r2SCAN meta-GGA run on ZrBe2H (space group P-6m2) finished: theoretical energy band gap = 0.00 eV
linear response in PBEsol run on CaIrSn2 (space group Cmcm) finished: dimensionless e-ph coupling constant = 0.30
r2SCAN meta-GGA run on tetragonal BCaKN₂ (space group I4mm) finished: magnetization M = 0.00 μB/atom
phonons alone in r²SCAN, at 300 K run on rock salt lanthanum monotelluride finished: electron λ_mfp (300 K, r2SCAN) = 5.0 nm
r²SCAN+rVV10 run on orthorhombic C₂CoLa (space group Amm2) finished: magnetization M = 0.00 μB/atom
anisotropic Eliashberg theory in PBEsol run on tetragonal GeLaRu (space group P4/nmm) finished: Tc (aniso. Eliashberg) = 0.9 K
DFT (PBEsol) run on CuAl2-type RhZr₂ finished: square-wire resistivity ρ (w = 8 nm, T = 300 K) = 120.0 μΩ cm
DD-r²SCANH with spin-orbit coupling run on orthorhombic distrontium cerate (space group Pbam) finished: DD-r2SCANH minimum direct gap minus fundamental gap = 0.06 eV
r2SCAN meta-GGA run on orthorhombic Cu₃Sn (space group Pnma) finished: theoretical energy band gap = 0.00 eV; vs experiment: Cu3Sn (Cmcm): band gap 0 eV (metallic, no gap)
HSE06 hybrid DFT run on cubic double perovskite AlO₆SbSr₂ finished: theoretical energy band gap = 4.13 eV
HSE06 hybrid DFT run on orthorhombic Ag₂LaLuTe₄ (space group Cmm2) finished: theoretical direct band gap = 1.29 eV
r2SCAN meta-GGA run on monoclinic N₇Nb₅ (space group C2/m) finished: mean atomic volume = 11.8 Å^3/atom
r2SCAN meta-GGA run on trigonal BNZn₈ (space group P3m1) finished: formation enthalpy = -0.24 eV/atom
r²SCAN+rVV10 run on hexagonal Ga₃LaPd₂ (space group P6/mmm) finished: theoretical energy band gap = 0.00 eV
r²SCAN+rVV10 run on monoclinic AsH₇Si₇ (space group Pm) finished: formation enthalpy = 0.03 eV/atom
time-dependent r²SCAN run on CrB-type PtTh finished: main peak position of the TDDFT energy-loss function = 30.8 eV